First-principles data

Crystal & Symmetry & Case & Method & Result & experiment \\
\hline
CoGaS3 & No. 36 & - & HSE06 & calculated minimum direct energy gap 1.77 eV & - \\
nickel subsulphide & No. 154 & - & r2SCAN & calculated E_gap 0.00 eV & Ni3S2 (R32): band gap = 0 eV (a metal, no gap) \\
Cr2B2O5 & No. 2 & - & r2SCAN+U & max. atomic moment 3.13 Bohr magnetons; magnetisation μ_0M 0.00 T; min(E_non-FM) − E_FM -20.2 meV per magnetic atom & - \\
Hf2ICl5 & Amm2 & - & r2SCAN & calculated minimum direct energy gap 0.45 eV & - \\
MgMn(CO3)2 & No. 148 & start: r²SCAN & spin-polarised G0W0@r2SCAN (with PBEsol+U's spin-orbit coupling added) & fundamental gap from one-shot GW on top of r2SCAN with SOC included 7.02 eV; exchange splitting of the conduction band edge from G0W0 on top of r2SCAN including spin-orbit coupling 0.00 eV; energy of the lowest unoccupied d level above the conduction band minimum (G0W0 on r2SCAN, with SOC) 0.00 eV & - \\
La2PtSi3 & Fmmm & - & r2SCAN & cell volume per atom 22.0 A^3/atom & - \\
TiMnFe4Si2 & R-3m & - & PBE & cell volume per atom 11.2 A^3/atom & - \\
LiAl3 & P63/mmc & - & r2SCAN & bulk modulus B_0 67 GPa & - \\
CsVS2 & No. 71 & without spin polarization & r2SCAN+rVV10 & ρ_calc 3.55 g cm⁻³; cohesion energy 4.31 eV per atom & - \\
Zr2BeCdAl2 & Cmcm & - & PBE & ρ_calc 5.67 g cm⁻³; ΔE vs. competing phases 84 meV atom⁻¹; cohesion energy 4.24 eV per atom; Fermi-level density of states 0.76 per eV per atom & - \\
V2F9 & No. 1 & - & r2SCAN & formation energy per atom -2.99 eV per atom & - \\
La2Cr2N3F3 & No. 26 & - & r2SCAN+rVV10 & calculated E_gap 1.23 eV & - \\
ZnTe & F-43m & - & r2SCAN & cell volume per atom 28.6 A^3/atom & volume = 28.08 Å³/atom (diffraction) \\
NaBaCoFeO4 & Pc & - & r2SCAN & formation energy per atom -1.85 eV per atom & - \\
Mn2CrHf2N5 & No. 36 & - & r2SCAN+rVV10 & ρ_calc 8.51 g cm⁻³; ΔE vs. competing phases 48 meV atom⁻¹; cohesion energy 6.06 eV per atom & - \\
RbTeF5 & No. 46 & - & r2SCAN & formation energy per atom -2.57 eV per atom & - \\